First-principles data

compound; space group; case; method; result; measured
Mg2NiAg; Fm-3m; (110) surface, 11.1 Å film; HLE17; vacuum work function 4.4 eV; -
MoTe2; P-6m2; -; HISS; calculated lowest direct bandgap 1.437 eV; MoTe2 (P63/mmc): smallest direct gap 1.03 eV (room-temperature photoluminescence)
CdHgSSe; Pm; Sb incorporated on the Cd sublattice (Sb_Cd) (site 1 of 2), on 1 of 8 sublattice sites; r²SCAN+rVV10; "calculated largest energy gap near the Fermi level 0.359 eV; calculated energy gap between occupied and unoccupied states 0.000 eV"; -
CdI2; -; 2D sheet; HSE06 hybrid DFT; "calculated largest energy gap near the Fermi level 3.481 eV; calculated energy gap between occupied and unoccupied states 3.481 eV"; -